Calculated properties

1. MnCs4F6 (R-3c, No. 167), gap: HSE06, wavelength: 589, thickness: 500: r2SCAN+U with independent particles and HSE06's gap, at 589 nm refractive index n at 589 nm (below the direct band gap) 1.54, birefringence Δn at 589 nm for a photon energy below the direct gap 0.000
2. Co3Mn (Pmmn, No. 59): r²SCAN net magnetization 2.23 Bohr magnetons per atom; vs measured: Co0.75Mn0.25 (alloy, Fm-3m): saturation moment per atom = 0.5 μB (magnetisation)
3. Hf4O(131) (Cmce, No. 64): r2SCAN+rVV10 WF 3.68 eV
4. MoTa12O33 (C2, No. 5): HSE calculated electronic band gap 3.81 eV
5. NdScGe (I4/mmm): r²SCAN E_f -0.84 eV/atom
6. Zr2PbO2(103) (I4/mmm, No. 139): the study of adsorption in BEEF-vdW (on RPBE's structures) BEEF-vdW ensemble spread of the H* binding energy 0.10 eV
7. Ta3O8 (Pmc21): HSE cell volume per atom 13.4 Å^3/atom; vs measured: Ta3O8 (Pmma): volume = 13.02 Å³/atom (diffraction)
8. Nb2Te (P4/nmm, No. 129): r2SCAN+D4 energy cost of exfoliation per unit area (ΔE_exf) 24.4 meV/Å^2, exfoliation energy without dispersion correction 9.1 meV/Å^2
9. Al5Ni2Zr(101) (I4/mmm, No. 139), spin polarisation off: r²SCAN WF 4.51 eV
10. SrWN3 (P21/c): HSE calculated electronic band gap 2.17 eV
11. Cr2FeLi3O6 (C2/m, No. 12), neutral V(O) center: r2SCAN+U change in net magnetic moment per vacancy 2 μ_B
12. ScCrO3 (Pnma): r2SCAN+U cell volume per atom 10.0 Å^3/atom